K2NaTa3O9 (P-3m1) | hybrid DFT (HSE06) | heat of formation: -2.76 eV atom⁻¹
TiPt2S2Se4 (P3m1), at p = 0.5 GPa | SOGGA | DOS within ~0.2 eV of E_F: 0.262 states/eV per atom
Y4SnTe4 (C2/m), +0.75% biaxial strain in the (100) plane | DFT (r2SCAN) | length of lattice vector a: 14.59 Å | b: 4.413 Å | c-axis lattice parameter: 10.84 Å | theoretical density: 5.424 g cm⁻³ | mean distance to the closest neighbouring atom: 3.085 Å | min. Y–1NN distance: 3.066 Å
M-YNbO4, +2.25% shear, axes [100] and [010] | hybrid DFT (HSE06) | calculated band gap E_g: 5.29 eV [observed: unstrained YNbO4 (monoclinic fergusonite, C2/c): band gap = 4.55 eV (powder, UV-vis diffuse reflectance)]
MoMn3Se4 (P-43m), at the lattice parameters of MoMn3Te4 | PBEsol+DMFT | largest lasting magnetic moment of any d shell in the paramagnetic regime: 4.044 μB | instantaneous d-shell moment (maximum over sites): 4.121 μB
Hf3NbC2Si2 (P3m1), ε_[1-100] = +1.5%, uniaxial | TM | calculated band gap E_g: 0.00 eV
Ir4Rh5Ni (P4/mmm), -1.5% axial strain along [001] at fixed cross-section | MACE-MPA-0 (machine-learned potential) | E_strained − E_unstrained: 4.865 meV per atom | uniaxial stress (+ tensile, − compressive): -7.652 GPa
CePt4In (F-43m), +1% biaxial strain in the (001) plane | PET-OMat-S (machine-learned potential) | cell volume per atom: 19.0 Å3/atom
CsCl-type NiTi | hybrid DFT (HSE06) | calculated band gap E_g: 0.00 eV [observed: band gap = 0 eV (austenite, metallic, no gap)]
Al5P2BiSb2 (R3m) | DFT (r2SCAN) | cell volume per atom: 26.1 Å3/atom
N (P-1) | rev-vdW-DF2 | distance from nitrogen to the furthest atom in its first coordination sphere: 1.111 Å
C4H8N2O4 (C2/m) | HSE06+D3 (remark: doubtful) | m_h* (harmonic average over directions): 5.856 m_e
CsRbReO4 (I-4) | r2SCAN+rVV10 | heat of formation: -1.83 eV atom⁻¹
Mg4ZrTiO8 (P-1) | DFT (PBEsol) (remark: doubtful) | CBM effective mass: 3.06 m_e
UNiSn5 (P4/mmm) | DFT (r2SCAN) | total magnetic moment per atom: 0.37 μ_B/atom
AgCd2AlSe4 (Cm) | hybrid DFT (HSE06) | calculated E_g^dir: 1.228 eV
LiO2Br (P4_2/ncm) | r2SCAN+D3(BJ) | cell volume per atom: 13.8 Å3/atom
Fe2Pt3Pd7 (C2/m), +3.6% shear, axes [010] and [100] | vdW-DF-cx | total magnetic moment per atom: 0.74 μ_B/atom
wolframite-type MnMoO4, (001) in-plane biaxial strain of -2.25% | DFT (PBEsol) | total magnetic moment per atom: 0.82 μ_B/atom
H4SnNBr3 (R3) | hybrid DFT (HSE06) | length of lattice vector a: 7.780 Å | c-axis lattice parameter: 12.05 Å | theoretical density: 2.969 g cm⁻³ | mean distance to the closest neighbouring atom: 1.680 Å
NpH3 (P-3m1), +3.6% biaxial strain parallel to (0001), zero out-of-plane strain | GAM | maximum spin magnetic moment on a single atom: 3.812 μB
NiAgPt5 (R3m) | DFT (r2SCAN) | theoretical density: 18.08 g cm⁻³ | mean distance to the closest neighbouring atom: 2.694 Å | length of lattice vector a: 2.759 Å | c-axis lattice parameter: 47.75 Å | average distance from the Pt site to its 12 nearest neighbors: 2.781 Å
MoAs2 (C2/m), (001) in-plane biaxial strain of +3.6% | DFT (r2SCAN) | DOS within ~0.2 eV of E_F: 0.452 states/eV per atom | E_strained − E_unstrained: 34.55 meV per atom | average in-plane normal stress (+ tensile, − compressive): 8.398 GPa
RuPtNi4Si6 (Pmm2) | SevenNet-l3i5 (machine-learned potential) (remark: doubtful: it relaxed to a cell whose proportions differ from the given one's by over 8%) | K_0: 197 GPa